Computed values

PET-OMat-S (machine-learned potential) predicts that Cu (Im-3m) (at 2 GPa) has an atomic volume of 11.7 A^3/atom. In experiments on Cu (Fm-3m) at ambient pressure, the volume is 11.60 Å³/atom (diffraction).

PBEsol predicts that Pt₂Ge₂TeSe (#4) (-1% uniaxial strain along [010]) has an atomic volume of 19.2 A^3/atom.

MACE-MPA-0 (machine-learned potential) predicts that CaAuAs (#187) (+2.4% uniaxial strain along [1-100]) has an atomic volume of 23.2 A^3/atom.

HSE06 gives ferroelectric orthorhombic hafnium oxide (-0.75% uniaxial strain along [001]) an atomic volume of 11.1 A^3/atom. Measurements on unstrained HfO2 (P21/c) find a volume of 11.53 Å³/atom (diffraction).

PBEsol predicts that Ni₃InSn₂ (#191) has an atomic volume of 16.8 A^3/atom.

GFN1-xTB (tight binding) gives TiCo₂NiSi₅ (#156) (+1.6% uniaxial strain along [11-20]) an atomic volume of 14.1 A^3/atom.

HSE06 predicts that Y5N (R-3m) has an atomic volume of 26.9 A^3/atom.

BEEF-vdW gives CoAu5In2Bi2 (P3m1) (at 0.5 GPa) an atomic volume of 23.2 A^3/atom.

EAM (force field) predicts that body-centered cubic silver (+2.4% uniaxial strain along [001]) has an atomic volume of 17.2 A^3/atom. When unstrained Ag (Fm-3m) is measured, the volume is 17.05 Å³/atom (293 K, diffraction).

PBEsol predicts that BaSr₃Zr₄O₁₂ (#111) (+1% biaxial strain in the (001) plane) has an atomic volume of 14.2 A^3/atom.

HSE06 gives D022 zirconium trialuminide an atomic volume of 17.5 A^3/atom.

r2SCAN predicts that LuCoPb (#194) has an atomic volume of 19.7 A^3/atom.

HSE06 gives InSbTe₂ (#12) an atomic volume of 37.5 A^3/atom.

MACE-MPA-0 (machine-learned potential) predicts that Mg₅HgSTe₅ (#25) has an atomic volume of 32.9 A^3/atom.

r2SCAN predicts that Rb₂SnH₅F (#107) has an atomic volume of 17.5 A^3/atom.

r2SCAN+D3(BJ) predicts that C₁₆H₂₈CuN₂O₂ (#15) (remark: doubtful: the cell isn't fully relaxed) has an atomic volume of 8.6 A^3/atom. In the lab, C16H28CuN2O2 (C2/c) shows a volume of 9.14 Å³/atom (173 K, diffraction).

SG4 predicts that TaNbW₂ (#47) has an atomic volume of 16.5 A^3/atom.

PET-OMAD-S (machine-learned potential) gives BaMgCu (P4/nmm) (-2% biaxial strain in the (001) plane) an atomic volume of 29.1 A^3/atom.

r2SCAN predicts that Ti₃Mo₂C₂N₃ (#160) (at 4 GPa) has an atomic volume of 9.8 A^3/atom.

MACE-MPA-0 (machine-learned potential) predicts that Ag6TaNbS8 (P-4m2) has an atomic volume of 29.3 A^3/atom.

MACE-MPA-0 (machine-learned potential) gives Ni₂Cu₃ (#164) an atomic volume of 13.1 A^3/atom.

rev-vdW-DF2 gives Hf₂TiSe₃Te₃ (#156) an atomic volume of 26.3 A^3/atom.

PBEsol predicts that Mn₅Fe (#8) (+1.6% biaxial strain in the (100) plane) has an atomic volume of 10.4 A^3/atom.

HSE06 predicts that La2FeIr4Ge3 (P-4m2) (remark: not the ground state) has an atomic volume of 18.4 A^3/atom.

SevenNet-l3i5 (machine-learned potential) gives Mn6CoNi3 (P4mm) an atomic volume of 11.0 A^3/atom.

LDA gives BaTiAs₂O₈ (#12) an atomic volume of 14.1 A^3/atom.

PBEsol predicts that Y4BiTe3 (Cmmm) has an atomic volume of 28.7 A^3/atom.

r2SCAN+D3(BJ) predicts that Ti2PtSe6 (C2/m) (at 6 GPa) has an atomic volume of 19.9 A^3/atom.

MS0 predicts that Cu₂Au₂Sn (#156) has an atomic volume of 16.6 A^3/atom.

r2SCAN+D3(BJ) gives CH₄N₂Se (#113) (+2% biaxial strain in the (001) plane) an atomic volume of 14.2 A^3/atom.

r2SCAN gives Nb5Se4 (I4/m) (-1.5% uniaxial strain along [100]) an atomic volume of 18.9 A^3/atom.

PET-MAD-S 1.6 (machine-learned potential) gives Hf₄InGa (#65) an atomic volume of 20.8 A^3/atom.